Simulation summary

tetragonal Sr$_{2}$Ca$_{2}$SbBiO in I4mm, #107; BLYP; V/N 30 Å³ per atom
NaGaS2 in P-3m1; PET-OMat-S (machine-learned potential); lowest zone-centre optic mode frequency (negative when imaginary) 106.6 cm^-1
rhombohedral NaSrP in R$\bar{3}$m, #166; evGW@r²SCAN; theoretical bandgap energy 1.8 eV
tetragonal Rh$_{2}$AgIn in P4/mmm, #123; PET-OMat-S (machine-learned potential); second-order elastic constant C$_{44}$ 84.52 GPa; Hill-averaged Poisson ratio 0.363
monoclinic Y$_{3}$BiS$_{4}$Se$_{2}$ in Pm, #6; rVV10; K$_{0}$ 35 GPa
Cu3Co4Ge2 in P-3m1; hybrid DFT (HSE06); electronic DOS in a window of about ±0.2 eV centered on the Fermi energy 0.272 states/eV per atom; spin polarisation in the vicinity of the Fermi level -22.47 %; largest local magnetic moment (spin contribution) 1.965 Bohr magnetons
rhombohedral Ti$_{2}$Os$_{3}$P$_{2}$ in R3m, #160; PBEsol+U; V/N 14 Å³ per atom
rhombohedral Ti$_{3}$S in R$\bar{3}$c, #167; HSE12s+SOC; theoretical bandgap energy 0.0 eV; vs measured: Ti3S (phase not stated): band gap = 0 eV (metallic, no gap)
Cu3Au-type ScIr$_{3}$; DFT (PBEsol); second-order elastic constant C$_{44}$ 187.1 GPa; Hill-averaged Poisson ratio 0.295; isotropic aggregate V$_{P}$ 5.069 km/s; shear sound speed (polycrystalline) 2.731 km/s; Debye temperature derived from elastic moduli 369.6 K
cubic WRu$_{2}$Zn in Fm$\bar{3}$m, #225, at 5 GPa; PET-OMat-S (machine-learned potential); V/N 14 Å³ per atom
trigonal TaNb$_{2}$Si$_{3}$C$_{6}$ in P3m1, #156; PBEsol+DMFT; maximum PM-phase persistent d-shell moment 0.105 Bohr magnetons; largest instantaneous d-shell magnetic moment 1.625 Bohr magnetons; quasiparticle mass renormalization 1.044
monoclinic TaW$_{2}$S$_{4}$ in C2/m, #12, on the lattice of VW2S4; DFT (PBEsol) (remark: without LO-TO splitting); highest-frequency Γ mode without LO–TO splitting 446 cm^-1
tetragonal BaAgSn$_{3}$ in I4mm, #107; DFT-LDA; electronic DOS in a window of about ±0.2 eV centered on the Fermi energy 0.296 states/eV per atom
tetragonal Sr$_{2}$BaBN$_{3}$ in P4/mmm, #123; DFT (r2SCAN) (remark: doubtful: two programs disagree under PBEsol); lowest zone-centre optic mode frequency (negative when imaginary) 61.16 cm^-1
hcp Re in P63/mmc; PET-OMAD-S (machine-learned potential); VRH shear modulus G 131.2 GPa; VRH Young's modulus 347.6 GPa; second-order elastic constant C$_{11}$ 509.2 GPa; second-order elastic constant C$_{12}$ 254.3 GPa; second-order elastic constant C$_{13}$ 237.6 GPa; second-order elastic constant C$_{33}$ 502.3 GPa; vs measured: shear modulus = 178 GPa, Young's modulus = 470 GPa (hcp), C11 = 618.2 GPa (hexagonal, single crystal, 298 K), C12 = 270 GPa (single crystal, 298 K, adiabatic), C13 = 195.9 GPa (hexagonal, single crystal, 293 K, ultrasonic), C33 = 682.7 GPa (single crystal, 300 K)
tetragonal B$_{2}$AsN in P$\bar{4}$m2, #115, +1.5% biaxial strain in the (001) plane; MACE-MPA-0 (machine-learned potential) (remark: doubtful: it relaxed to a cell whose proportions differ from the given one's by over 8%); lowest zone-centre optic mode frequency (negative when imaginary) 316.1 cm^-1